According to r²SCAN, Ru₂Co₃Ag (P4/mmm, #123) has a lowest optical phonon at the zone centre (negative if imaginary) of 82.53 cm⁻¹.

According to r²SCAN, TaNi (P2₁/m, #11) (remark: without LO-TO splitting) has a top optical phonon of 239 cm-1.

According to HSE, MgSeO₄ (I-4, #82) has a lowest optical phonon at the zone centre (negative if imaginary) of 92.20 cm⁻¹.

Experiment gives AlSb (F-43m) a volume of 28.86 Å³/atom (diffraction). According to PET-MAD-S 1.6 (machine-learned potential), wurtzite AlSb (P63mc) has a volume of 29.5 Å³/atom.

According to GGA-PBEsol, RbNaCdO2 (C2/m) (remark: without LO-TO splitting) has a top optical phonon of 460 cm-1.

According to HISS, Na₂MnGeS₄ (I-4, #82) has a mean electron mass of 1.01 m_e.

According to HSE, TiNb₂RuN₄ (Pmm2, #25) has an energy of formation of -0.90 eV/atom.

According to PET-OMAD-S (machine-learned potential), In₄Ga₂AsP₃Sb₂ (P1, #1) has a bulk modulus of 56 GPa.

According to PBEsol+U, MgZn₂Sc₂O₆ (R3m, #160) (at the lattice parameters of MgZn₂In₂O₆) has a computed smallest direct gap of 2.593 eV.

At the SevenNet-l3i5 (machine-learned potential) level, CdIn₄Sb₄Se (R3m, #160) (remark: without LO-TO splitting) shows a top optical phonon of 194 cm-1.

According to SCAN, RaCd₂Sb₂ (P-3m1, #164) has an energy of formation of -0.58 eV/atom.

According to PBEsol+D3(BJ), SrCdS₂O₈ (P-3m1, #164) (remark: doubtful: it includes the strain energy of another functional's geometry) has an energy of formation of -1.89 eV/atom.

At the rMS-RPBEl level, Li₂InGaSe₄ (I-42m, #121) shows a volume of 25.6 Å³/atom.

At the OFR2 level, ordered Hf₁.₅Ti₀.₅Ge (Fmm2, #42) shows a density of states within about 0.2 eV of the Fermi level of 0.396 states/eV per atom.

At the PET-OMAD-S+D3(BJ) (machine-learned potential) level, HgSc₄As₄Se (R3m, #160) shows an energy of formation of -0.65 eV/atom.

At the PET-OMat-S (machine-learned potential) level, Zr2Cu3Si (R-3m) shows a bulk modulus of 126 GPa.

At the GGA-PBEsol level, SrLa₃Zn₂ (P4/mmm, #123) shows a resistivity times mean free path, ρλ (along c) of 21.01 10⁻¹⁶ Ω m², a Poisson's ratio (Hill average) of 0.253, a longitudinal speed of sound in a polycrystal of 3.152 km/s, a transverse speed of sound in a polycrystal of 1.812 km/s and an elastic Debye temperature of 191.1 K.

At the GGA-PBEsol level, HfAg₅ (P4/mmm, #123) (+1% equibiaxial strain in (001)) shows a density of states within about 0.2 eV of the Fermi level of 0.539 states/eV per atom and a mean in-plane stress, positive in tension of 0.780 GPa.

According to GGA-PBEsol, YRuZn (P-6m2, #187) (remark: without LO-TO splitting) has a top optical phonon of 239 cm-1.

According to GGA-PBEsol, Hf₂CSb (R-3m, #166) has a lowest optical phonon at the zone centre (negative if imaginary) of 88.97 cm⁻¹, a resistivity from phonons at 300 K (in the basal plane) of 22.10 μΩ cm, a resistivity from phonons at 300 K (along c) of 76.78 μΩ cm, an electron-phonon coupling constant λ of 0.699 and an electrons' mean free path at 300 K of 4.220 nm.

At the HSE level, Rb₃Al₂GaBi₃H₃ (R3, #146) (uniaxial ε_[1-100] = +3%, ε_⊥ = 0) shows a computed band gap of 0.64 eV.

According to BLYP, K₄SnGeSe₂Te₂ (Pm, #6) has a hole mass (harmonic mean over directions) of 0.463 m_e.

At the HSE level, InGaAlAs₃ (P3m1, #156) (ε_[0001] = -1.5%, uniaxial) shows a computed smallest direct gap of 1.083 eV.

At the r²SCAN level, BaPtTe₆ (P-1, #2) shows a volume of 43.1 Å³/atom.

According to PBEsol+D3(BJ)-ATM, CsRbTe (P4/nmm, #129) (+3% equibiaxial strain in (001)) has a volume of 51.5 Å³/atom.

According to r²SCAN, ZrZn (P4/mmm) has a density of 7.086 g/cm³, a mean distance to the nearest neighbour of 2.878 Å, a lattice constant a of 3.324 Å, a lattice constant c of 3.322 Å and a mean distance from the Zn site to its 12 nearest neighbours of 3.026 Å.

At the rev-vdW-DF2 level, Pt₃Te₄Se₂ (R3, #146) shows a volume of 23.6 Å³/atom.

According to GGA-PBEsol, Ag₂GaBS₄ (I-4, #82) has an elastic Debye temperature of 279.8 K.

At the GGA-PBEsol level, Mg₃CdHgSeTe₄ (Cm, #8) shows a hole mass (harmonic mean over directions) of 0.275 m_e, a highest zone-centre vibration of the computed cell of 278.8 cm⁻¹ and an energy of mixing from Cd4HgSeTe4 and Mg4HgSeTe4 in the Imm2 structure of -2.884 meV/atom.

According to GGA-PBEsol, SrVAsO₆ (P312, #149) (remark: doubtful) has a hole mass (harmonic mean over directions) of 5.459 m_e.

At the vdW-DF-cx level, Y₃PdZn₃Si₂ (P-62m, #189) shows a density of states within about 0.2 eV of the Fermi level of 0.442 states/eV per atom.

At the LDA level, Zn4Pt2InAl (P-6m2) shows a volume of 15.9 Å³/atom.